Simulation summary

According to MACE-MPA-0+D3(BJ) (machine-learned potential), AlLi2BS4 [I-4] has an average volume per atom of 17 A^3/atom.
At the DFT (PBEsol) level, Sc6As2PSe3 [C2/m] shows an average volume per atom of 19 A^3/atom.
According to PET-OMat-S+D3(BJ) (machine-learned potential), CsK2Sb [Fm-3m] (-1% biaxial strain in the (001) plane) has an average volume per atom of 39 A^3/atom.
At the SCAN+rVV10 level, the rubidium tantalum manganese fluoride Rb2TaMnF6 [Fm-3m] shows an average volume per atom of 16 A^3/atom.
According to hybrid DFT (HSE06), the hafnium zirconium zinc nitride HfZrZnN [C2/m] has an average volume per atom of 16 A^3/atom.
Experimentally, BaCu2Se2 (Pnma) has a volume of 21.78 Å³/atom (diffraction). According to PET-OMat-S (machine-learned potential), the barium copper selenide BaCu2Se2 [I41/amd] has an average volume per atom of 29 A^3/atom.
According to MACE-MPA-0 (machine-learned potential), the barium indium telluride BaIn2Te4 [I422] has an average volume per atom of 40 A^3/atom.
According to r2SCAN+SOC, the barium scandium oxide Ba2ScO4 [I4/mmm] has an average volume per atom of 17 A^3/atom.